Crystal & Space group & System & Method & Volume [A^3/atom] & experiment \\
\hline
PdIrLi$_{3}$ & R$\bar{3}$m, no. 166 & - & DFT-r2SCAN & 13.6 & - \\
IrCo$_{3}$N & Pm$\bar{3}$m, no. 221 & - & DFT-r2SCAN & 10.7 & - \\
YLa$_{2}$S & I4/mmm, no. 139 & - & DFT-r2SCAN & 31.4 & - \\
AuSc$_{2}$Ge & Fm$\bar{3}$m, no. 225 & - & DFT-PBE & 19.5 & - \\
GeSiO$_{4}$ & R$\bar{3}$, no. 148 & - & DFT-r2SCAN & 23.9 & - \\
LiCl & Pnma, no. 62 & - & DFT-r2SCAN & 20.9 & LiCl (Fm-3m): volume = 17.00 Å³/atom (diffraction) \\
ScBaCsBr$_{6}$ & P2$_{1}$, no. 4 & - & r2SCAN+rVV10 & 33.6 & - \\
Lu$_{2}$O$_{2}$IBr & R$\bar{3}$m, no. 166 & - & rev-vdW-DF2 & 21.1 & - \\
ZnRhAs & F$\bar{4}$3m, no. 216 & - & DFT-r2SCAN & 16.7 & - \\
GaSeBr & R3m, no. 160 & - & HSE06+D3 & 26.5 & - \\
NiTe & R3m, no. 160 & - & r2SCAN+rVV10 & 18.8 & NiTe (P63/mmc): volume = 18.15 Å³/atom (diffraction) \\
CoLi$_{2}$IO$_{6}$ & R$\bar{3}$, no. 148 & spin polarisation off & r2SCAN+U & 9.3 & - \\
KLi2TaS4 & I-42m & - & r2SCAN+rVV10 & 23.3 & - \\
BaLaInTe3 & C2/m & - & DFT-HSE06 & 39.2 & - \\
Be$_{4}$Rh$_{2}$SrP$_{2}$ & P4/mmm, no. 123 & - & DFT-r2SCAN & 14.2 & - \\
Sm3SbO7 & Cmcm & - & DFT-r2SCAN & 14.0 & - \\
Hg$_{3}$O$_{2}$Cl$_{2}$ & I2$_{1}$3, no. 199 & - & DFT-r2SCAN & 23.5 & Hg3O2Cl2 (P21/c): volume = 19.60 Å³/atom (diffraction) \\
RuLaB$_{4}$ & Cmmm, no. 65 & - & DFT-r2SCAN & 11.2 & - \\
NbPO$_{5}$ & P2/m, no. 10 & - & DFT-r2SCAN & 14.8 & NbPO5 (P4/n): volume = 11.97 Å³/atom (298 K, diffraction) \\
PtCs$_{3}$H$_{3}$ & P4/mmm, no. 123 & - & r2SCAN+rVV10 & 27.0 & - \\
AuSr$_{2}$NaO$_{4}$ & P4/mmm, no. 123 & - & DFT-r2SCAN & 14.8 & - \\
GaAuMg & F$\bar{4}$3m, no. 216 & - & DFT-r2SCAN & 19.8 & GaAuMg (P-62m): volume = 17.62 Å³/atom (296 K, diffraction) \\
RaIr2Si2 & I4/mmm & - & DFT-PBEsol & 20.8 & - \\
Rb2LiBiF6 & P4/mmm & - & DFT-HSE06 & 17.0 & - \\
Ti2Pd3 & Cmcm & - & DFT-r2SCAN & 15.4 & volume = 15.33 Å³/atom (diffraction) \\
GaMgCa$_{2}$N$_{3}$ & Cm, no. 8 & - & DFT-r2SCAN & 14.2 & - \\
Zn$_{2}$Ti & Fd$\bar{3}$m, no. 227 & - & DFT-r2SCAN & 14.8 & Zn2Ti (P63/mmc): volume = 15.19 Å³/atom (diffraction) \\
AlNi$_{4}$Li$_{2}$Si & P4/mmm, no. 123 & - & DFT-r2SCAN & 10.7 & - \\
HfCl2F2 & P2/c & - & rev-vdW-DF2 & 23.1 & - \\
PtLiH & P$\bar{6}$m2, no. 187 & - & DFT-r2SCAN & 10.1 & - \\
NaKTe & Pnma, no. 62 & - & HSE06+D3 & 31.0 & volume = 33.78 Å³/atom (diffraction) \\
UHgO$_{4}$ & Cmmm, no. 65 & - & r2SCAN+rVV10 & 15.1 & - \\